First-principles data

At the HSE06 level, yavapaiite-type BaGe(PO4)2 shows a computed band gap of 6.6 eV.

According to r2SCAN+rVV10, TlScF6 in R-3 has a computed band gap of 4.6 eV.

According to an optimally tuned hybrid, pyrite-type SiN2 has a computed band gap of 7.3 eV.

At the HSEsol level, Al15 As4 Cr1 Sb12 in #160 shows a computed band gap of 0.6 eV.

At the r2SCAN+rVV10 level, Cd2 S3 Zn1 in #9 shows a computed band gap of 1.8 eV.

At the HSE06 level, half-Heusler TiPdSn shows a computed band gap of 0.7 eV.

According to r2SCANh, Ga26 N27 Pb1 in #225 has a computed band gap of 0.0 eV.

According to r2SCAN+rVV10, β-GeS2 has a computed band gap of 2.7 eV. As measured, GeS2 (phase not stated) has a band gap of 3.4 eV.

At the DD-r2SCANH with spin-orbit coupling level, Ge7 P10 Sr1 in #1 shows a computed band gap of 1.3 eV.

At the r2SCAN+U level, double perovskite La2FeCrO6 in #14 shows a computed band gap of 2.4 eV.

According to r2SCANh, Be16Si16SbAs15P16 in P1 has a computed band gap of 1.8 eV.

According to DD-RSH-CAM with spin-orbit coupling, Na1 O8 Ta3 in #72 has a computed band gap of 5.2 eV.

At the G0W0 with spin-orbit coupling level, Hg1 I3 Rb1 in #14 shows a computed band gap of 3.7 eV.

According to HSE06, As1 Ca2 I1 in #166 has a computed band gap of 2.2 eV.

At the HSE06 level, Hg1 P1 in #166 shows a computed band gap of 0.3 eV.

According to an optimally tuned hybrid, Ca2V2O7 in P-1 has a computed band gap of 5.3 eV. In the lab, it shows a band gap of 2.67 eV (powder, UV-visible absorption edge).

At the HSE06 level, Al16Ti7NbO40 in Fmm2 shows a computed band gap of 0.3 eV.

At the r2SCAN+rVV10 level, Co4 Ga1 Y4 in #12 shows a computed band gap of 0.0 eV.

At the HSE06 level, Cd7 Hg8 S8 Ta1 Te8 in #1 shows a computed band gap of 0.0 eV.

According to r2SCAN, Hf2ZrSi2 in Pmc21 has a computed band gap of 0.0 eV.

According to r2SCAN+rVV10, In4 Se8 Sn1 in #160 has a computed band gap of 0.1 eV.

According to HSEsol, Cu24 P1 Se32 Ta7 in #215 has a computed band gap of 2.1 eV.

According to DD-RSH-CAM with spin-orbit coupling, CaY2S4 in Pnma has a computed band gap of 3.2 eV.

According to HSE06, Na3Y(CO3)3 in Ama2 has a computed band gap of 7.0 eV.